First-principles data

Crystal & Symmetry & Case & Theory & Result & lab value \\
\hline
MgZnS$_{2}$ & I$\bar{4}$2d, no. 122 & - & HSE06 hybrid DFT & magnetic moment 0.0 μB per atom & - \\
C15 LaMg2 & Fd-3m & - & r2SCAN meta-GGA & cell volume per atom 28 A^3/atom & volume 28.14 Å³/atom (diffraction) \\
Sr$_{3}$Ag$_{2}$ & R$\bar{3}$, no. 148 & - & r2SCAN meta-GGA & modulus of elasticity in shear 10 GPa; modulus of elasticity 27 GPa & - \\
Ti$_{3}$SnO$_{8}$ & Cmmm, no. 65 & - & r2SCAN meta-GGA & modulus of elasticity in shear 112 GPa; modulus of elasticity 290 GPa & - \\
Cu$_{2}$MgSnTe$_{4}$ & I$\bar{4}$2m, no. 121 & - & r²SCAN+rVV10 & κ$_{ph}$,a (300 K, r2SCAN BTE) 6.46 W/m-K; phonon thermal conductivity along b at 300 K from r²SCAN Boltzmann transport calculations 6.46 W/m-K; c-axis phonon thermal conductivity κ$_{ph}$ at T = 300 K (Boltzmann transport equation, r²SCAN meta-GGA) 5.08 W/m-K; phonon mean free path at 50% cumulative lattice thermal conductivity at 300 K (BTE, r2SCAN) 109.2 nm; isotopically pure average lattice thermal conductivity at 300 K (r2SCAN, BTE) 6.11 W/m-K; four-phonon (4ph) share of scattering among the phonons responsible for heat transport at 300 K from the Peierls–Boltzmann equation in r2SCAN 18.0 % & - \\
Sc$_{5}$PS$_{4}$ & Immm, no. 71 & - & DFT (PBEsol) & resistivity of a square wire of width 8 nm at 300 K 28.7 μΩ-cm & - \\
LaYMn$_{4}$Si$_{4}$ & P4/mmm, no. 123 & - & r2SCAN meta-GGA & modulus of elasticity in shear 69 GPa; modulus of elasticity 164 GPa & - \\
cristobalite-type boron arsenate & I$\bar{4}$, no. 82 & - & a fit to the RPA's screening (on r²SCAN's bands) & screening wavenumber 1.41 Å⁻¹ & - \\
CdBeTe$_{2}$ & I$\bar{4}$2d, no. 122 & - & Boltzmann equation in r²SCAN & fraction of the phonon thermal conductivity carried by interband tunneling at 300 K (r2SCAN BTE) 1.50 %; ratio of κ$_{L}$ in the most conductive direction to that in the least conductive at 300 K (Boltzmann transport, r²SCAN) 1.16; minimum over directions of the lattice thermal conductivity κ$_{l}$ at 300 K from r2SCAN Boltzmann transport 5.84 W/m-K; average phonon linewidth-to-frequency ratio at 300 K from the Boltzmann transport equation with r2SCAN 0.83 %; directionally averaged lattice thermal conductivity κ$_{L}$ at 300 K from the r2SCAN phonon BTE 6.46 W/m-K & - \\
ThIr$_{2}$Si$_{2}$ & P4/nmm, no. 129 & (112)-oriented surface & r2SCAN meta-GGA & γ$_{surf}$ 1.7 J/m^2 & - \\
TeF4 & P212121 & - & HSE06 hybrid DFT & theoretical minimum vertical gap between the valence and conduction bands 5.91 eV & - \\
Cd$_{6}$MnO$_{8}$ & Fm$\bar{3}$m, no. 225 & - & r²SCAN+U & magnetic moment 0.0 μB per atom & - \\
Sn$_{2}$Sb$_{2}$Se$_{5}$ & P$\bar{3}$m1, no. 164 & - & HSE06 hybrid DFT & cell volume per atom 28 A^3/atom & - \\
CuIn$_{2}$PS$_{2}$ & I$\bar{4}$m2, no. 119 & - & r2SCAN meta-GGA & B$_{0}$ 71 GPa & - \\
Zr$_{2}$NiAl$_{3}$ & R$\bar{3}$m, no. 166 & (12$\bar{3}$2)-oriented surface & r2SCAN meta-GGA & γ$_{surf}$ 2.0 J/m^2 & - \\
paraguanajuatite (dibismuth triselenide) & - & start: r²SCAN & G0W0's levels and their symmetry (from r²SCAN, with HSE06's spin-orbit coupling) & G0W0 class margin 0.04 eV; E$_{inv}$ (G0W0, negative for inverted bands) -0.04 eV & - \\